Simulation summary

| Formula | Space group | Functional | Remark | Result | measured |
|---|---|---|---|---|---|
| Mn2 Nb1 Sn1 | #225 | DFT (r2SCAN) | - | total magnetic moment per atom 1.37 Bohr magnetons per atom | - |
| Li1 S2 Y1 | #166 | DD-r2SCANH with spin-orbit coupling | - | DD-r2SCANH minimum direct gap minus fundamental gap 1.14 eV | - |
| Be5 W1 | #216 | DFT (r2SCAN) | - | cell volume per atom 9.4 Å³ per atom | - |
| MnO2 | Fd-3m | r2SCAN+U | - | crystal density 4.40 g/cc | MnO2 (phase not stated): density 5 g/cm³ (298 K) |
| Cs2TiSe3 | C2/m | DFT (PBE) | - | formation energy -1.30 eV per atom | - |
| Rh4Bi2SbAs | Pm | DFT (r2SCAN) | - | total magnetic moment per atom 0.00 Bohr magnetons per atom | - |
| F17 K5 O4 V10 | #65 | r2SCAN+U | - | formation energy -2.73 eV per atom | - |
| Fe1 O3 V1 | #155 | r2SCAN+U | - | maximum local magnetic moment 3.92 μB; μ_0M_s 0.69 T; magnetic energy difference ΔE = E<sub>other</sub> − E<sub>FM</sub> (lowest-energy other order) -129 meV per magnetic atom | Fe1 O3 V1 (phase not stated): saturation moment per atom 0.03 μB (4.2 K, at 11 kG, weak net moment, vibrating coil magnetometer) |
| F6 K1 Mn2 | #225 | DFT (r2SCAN) | - | total magnetic moment per atom 1.00 Bohr magnetons per atom | - |
| Eu2 O1 Rb2 Te2 | #139 | hybrid DFT (HSE06) | - | calculated smallest direct band-gap energy E<sub>g</sub>,dir 1.76 eV; crystal density 5.21 g/cc | - |
| LuNpSe4 | Pmma | r2SCAN+rVV10 | - | maximum local magnetic moment 3.40 μB; magnitude of the spin polarisation of the Fermi-level density of states 81 % | - |
| NaIO2F2 | Cmcm | DFT (r2SCAN) | - | cell volume per atom 15.5 Å³ per atom | volume 15.43 Å³/atom (293 K, diffraction) |
| CdI2-type VI<sub>2</sub> | #164 | r2SCAN+U | - | cell volume per atom 34.8 Å³ per atom | - |
| B2 RhGa | Pm-3m | DFT (r2SCAN) | - | crystal density 10.59 g/cc; energy above the lowest-energy combination of other phases -59 meV atom⁻¹; cohesive energy 4.87 eV per atom; Fermi-level density of states 0.30 per eV per atom | - |
| 6R-TaS<sub>2</sub> | - | r2SCAN+rVV10 | - | crystal density 7.01 g/cc; energy above the lowest-energy combination of other phases 6 meV atom⁻¹; cohesive energy 6.03 eV per atom; Fermi-level density of states 0.54 per eV per atom | TaS2 (hexagonal): density 6.86 g/cm³ (298 K); TaS2 (phase not stated): cohesive energy 5.87 eV per atom |
| Li2ZnF4 | Fd-3m | DFT (r2SCAN) | - | formation energy -2.90 eV per atom | - |
| ordered ZnTe<sub>0.75</sub>S<sub>0.25</sub> | #215 | DFT (r2SCAN) | - | high-frequency dielectric constant 7.31 | - |
| Br1 I1 Th1 | #160 | r2SCAN+D4 | - | formation energy -1.44 eV per atom | - |
| Fr2IBr5 | C2/m | r2SCAN+rVV10 | - | formation energy -1.09 eV per atom | - |
| As2 La1 Ru3 | #191 | DFT (r2SCAN) | - | calculated E<sub>gap</sub> 0.00 eV | - |
| Ni1 Sc1 Si2 Yb1 | #12 | DFT (r2SCAN) | - | formation energy -0.79 eV per atom | - |
| SrSm2BeO5 | C2221 | hybrid DFT (HSE06) | 4f moments left out | total magnetic moment per atom 0.00 Bohr magnetons per atom | - |
| Rb3Fe2S4 | P21/m | DFT (r2SCAN) | - | maximum local magnetic moment 3.40 μB; μ_0M_s 0.00 T; magnetic energy difference ΔE = E<sub>other</sub> − E<sub>FM</sub> (lowest-energy other order) -156 meV per magnetic atom | - |
| Ge1 O1 Sr3 | #62 | DFT (PBE) | - | total magnetic moment per atom 0.00 Bohr magnetons per atom | - |
| Sr2HfGeO6 | I4/m | r2SCAN with spin-orbit coupling | - | spin splitting at the top of the valence band with the r2SCAN meta-GGA 0.000 meV; Rashba spin-orbit coupling strength at the top of the valence band in r2SCAN 0.00 eV Å; CBM spin splitting (r2SCAN) 0.000 meV; α<sub>R</sub> (CBM, r2SCAN) 0.00 eV Å; r2SCAN VBM valley splitting 0.000 meV | - |
| Cl4 Cs1 Mn1 | #123 | r2SCAN+U+rVV10 | - | maximum local magnetic moment 3.86 μB; μ_0M_s 0.26 T; magnitude of the spin polarisation of the Fermi-level density of states 100 %; magnetic energy difference ΔE = E<sub>other</sub> − E<sub>FM</sub> (lowest-energy other order) 6.8 meV per magnetic atom | - |
| Mn2 Ni1 O6 Te1 | #146 | r2SCAN+U | - | maximum local magnetic moment 4.17 μB; μ_0M_s 0.21 T; magnetic energy difference ΔE = E<sub>other</sub> − E<sub>FM</sub> (lowest-energy other order) -29 meV per magnetic atom | - |
| Ga1 La1 O3 | #140 | hybrid DFT (HSE06) | - | calculated E<sub>gap</sub> 4.87 eV | Ga1 La1 O3 (orthorhombic perovskite, Pnma): band gap 4.4 eV |
| Li3 Mn1 Ni4 O8 | #166 | DFT (r2SCAN) | - | cell volume per atom 8.4 Å³ per atom | - |
| In1 Se1 | #82 | vdW-DF3-opt2 | - | cell volume per atom 27.9 Å³ per atom | - |
| B2 Be2 Sc1 Ta1 | #187 | DFT (r2SCAN) | - | total magnetic moment per atom 0.00 Bohr magnetons per atom | - |
| Fe1 Mn1 O6 Sm2 | #14 | r2SCAN+U | - | maximum altermagnetic spin splitting 0.34 eV; average altermagnetic spin splitting 0.118 eV; altermagnetic (AM) stabilisation energy ΔE = min(E<sub>non</sub>-AM) − min(E<sub>AM</sub>) 3.1 meV per magnetic atom | - |